## Li2TaNbO6 (space group R-3)
DFT-PBEsol results
theoretical direct band gap: 2.971 eV

## Cs2CuScCl6 (space group P-3m1)
PET-OMAD-S (machine-learned potential) results
elastic stiffness coefficient c44: 4.05 GPa

## Sc2TiAlO6 (space group Fm-3m)
SevenNet-0 (machine-learned potential) results
remark: without LO-TO splitting
ω_max(Γ): 878 cm^-1

## AuInPtSn (space group F-43m)
LAK results
near-Fermi-level density of states (DOS, window half-width ≈ 0.2 eV): 0.457 states/eV per atom
mean magnitude of the group velocity on the Fermi surface: 9.598 10⁵ m/s

## In3P2As (space group I-4m2)
PET-OMAD-S (machine-learned potential) results
bulk modulus: 61 GPa

## Al6Te3SeS2, sheet
DFT (LDA) results
remark: doubtful
electron affinity χ: 4.12 eV

## fluorite-type SrCl2 (space group Fm-3m)
SevenNet-l3i5 (machine-learned potential) results
formation enthalpy: -2.53 eV atom⁻¹
experimental value: formation enthalpy = -828 kJ/mol, or -2.86 eV/atom (standard enthalpy, from Born-Haber cycle data)

## W2ReO9 (space group P-3m1)
PET-OMAD-S (machine-learned potential) results
lowest zone-center optical phonon frequency (negative if imaginary): 153.5 cm^-1

## L10 CoPt (space group P4/mmm), ferromagnetic (100) planes stacked antiferromagnetically
DFT-PBEsol results
total magnetic moment per atom: 0.00 μB/atom
experimental value: CoPt (P4/mmm): net moment = 1.2 μB/atom

## Ta5NbC6 (space group Pmmm)
DFT-PBE results
average volume per atom: 11.2 Å³ per atom

## beta-CrPO4, (001) plane strained biaxially by -3%
MACE-MPA-0 (machine-learned potential) results
remark: not the ground state
average volume per atom: 10.4 Å³ per atom
experimental value: unstrained CrPO4 (Imma): volume = 11.74 Å³/atom (diffraction)

## MoSeTe (space group P63mc), (0001) plane strained biaxially by -0.5%
B3PW91 results
theoretical band gap: 1.44 eV

## AuAlO2 (space group P3m1)
MACE-MPA-0 (machine-learned potential) results
remark: without LO-TO splitting
ω_max(Γ): 797 cm^-1

## Zr4CN3 (space group R-3m)
PET-OMat-S (machine-learned potential) results
average volume per atom: 12.4 Å³ per atom

## wurtzite SiGe (space group P63mc)
DFT-PBE results
length of lattice vector a: 3.941 Å
unit-cell edge length c: 6.505 Å
theoretical density: 3.822 g/cm3
mean nearest-neighbour distance: 2.418 Å
shortest Si nearest-neighbour distance: 2.418 Å
longest Si bond length in the first coordination shell: 2.435 Å

## Ag2Cd (space group Immm), +2.4% biaxial strain in the (001) plane
DFT-PBE results
near-Fermi-level density of states (DOS, window half-width ≈ 0.2 eV): 0.294 states/eV per atom
⟨σ∥⟩ (tension positive): 2.624 GPa

## PdCoSi4 (space group P4/mmm)
SevenNet-l3i5 (machine-learned potential) results
remark: doubtful: it relaxed to a cell whose proportions differ from the given one's by over 8%
lowest zone-center optical phonon frequency (negative if imaginary): 109.7 cm^-1

## VMoSSeTe2 (space group P3m1), at 1 GPa
PBE+D3(BJ) results
near-Fermi-level density of states (DOS, window half-width ≈ 0.4 eV): 0.350 states/eV per atom
spin polarization near EF: -23.91 %
largest atomic spin magnetic moment: 0.678 Bohr magnetons

## defect chalcopyrite MnGa2S4
PBEsol+U results
largest atomic spin magnetic moment: 4.466 Bohr magnetons

## ferroelectric orthorhombic ZrO2, (001) plane strained biaxially by +1%
DFT-r2SCAN results
remark: doubtful
electron effective mass m*: 1.98 mₑ

## W3MoTe8 (space group P-6m2), under uniaxial strain of +2.4% in the [11-20] direction
rev-vdW-DF2 results
average volume per atom: 25.8 Å³ per atom

## SiCO4 (space group P2), +4.5% biaxial strain in the (001) plane
SevenNet-0 (machine-learned potential) results
lowest zone-center optical phonon frequency (negative if imaginary): 80.06 cm^-1

## L12 Ni3Fe (space group Pm-3m), (001) plane strained biaxially by -3%
PET-OMat-S (machine-learned potential) results
average volume per atom: 10.6 Å³ per atom
experimental value: unstrained Ni3Fe (Pm-3m): volume = 11.14 Å³/atom (diffraction)

## MnFePdNi5 (space group Amm2), +3% (001) biaxial strain, out-of-plane dimension fixed
PET-OMat-S (machine-learned potential) results
ΔE vs. the undeformed cell: 23.64 meV per atom
⟨σ∥⟩ (tension positive): 9.989 GPa